Calculated properties

Q: What does PET-OMAD-S (machine-learned potential) give for In5AlAs6 (space group Pmm2)?
A: The elastic-constant Debye temperature TD is 244.7 K.

As measured, SnO2 (P42/mnm) has a volume of 11.92 Å³/atom (diffraction).
Task: estimate the HSE06 hybrid DFT result for SnO₂ (space group C2/m).
Answer: volume 13.9 Å^3/atom

Q: What does optB88-vdW give for HfNb₂CN₂ (space group I4mm)?
A: The formation energy from the elements is -1.31 eV per atom.

Q: What does GFN1-xTB (tight binding) give for Ga₅As₄Bi (space group Imm2) (remark: without LO-TO splitting)?
A: The highest phonon wavenumber at q = 0 (without LO–TO splitting) is 215 1/cm.

Task: estimate the r²SCAN+D3(BJ) result for Au₂P₂Se₃S (space group P1).
Answer: unit-cell edge length a 5.674 Å, b-axis lattice constant 5.674 Å, lattice parameter c 6.264 Å, volumetric mass density 6.505 g/cm³ and mean nearest-neighbour (NN) spacing 2.195 Å

Q: What does r2SCAN meta-GGA give for NaInBr₄ (space group I-4)?
A: The theoretical smallest direct gap is 3.698 eV.

Q: What does GW (G₀W₀@r²SCAN) give for SrSbNO₂ (space group Ima2)?
A: The theoretical band gap Eg is 1.19 eV.

Task: estimate the DFT (PBEsol) result for Sc₂Rh₆B (space group Fm-3m).
Answer: resistivity ρ at 300 K 10.7 μΩ·cm

Q: What does DFT (PBEsol) give for MgZnCd₃Te₅ (space group P1)?
A: The bulk modulus B0 is 42 GPa.

As measured, unstrained Ca3WO6 (P21/c) has a highest zone-centre phonon of 811 cm⁻¹ (powder, Raman).
Q: What does HSEsol+SOC give for double perovskite Ca₃WO₆ (+2.4% biaxial strain in the (100) plane) (remark: without LO-TO splitting)?
A: The highest phonon wavenumber at q = 0 (without LO–TO splitting) is 824 1/cm.

Task: estimate the WC result for Si5GeP8 (space group Cc).
Answer: theoretical band gap Eg 0.50 eV

Q: What does r²SCAN-L give for RbMoTeO₆ (space group P312)?
A: The volume is 16.8 Å^3/atom.

Q: What does optB86b-vdW give for RbMg4Sb3 (space group P4/mmm) (at 4 GPa)?
A: The volume is 27.2 Å^3/atom.

Task: estimate the vdW-DF3-opt1 result for YNi2GeAs (space group I4mm) (on the lattice of YNi2GeP).
Answer: theoretical band gap Eg 0.00 eV

Q: What does DFT-LDA give for rock-salt ZnS (space group Fm-3m)?
A: The maximum zone-centre vibrational frequency of the computational cell is 283.1 1/cm.

Task: estimate the GFN1-xTB (tight binding) result for wurtzite Si₀.₅Ge₀.₅.
Answer: volume 23.2 Å^3/atom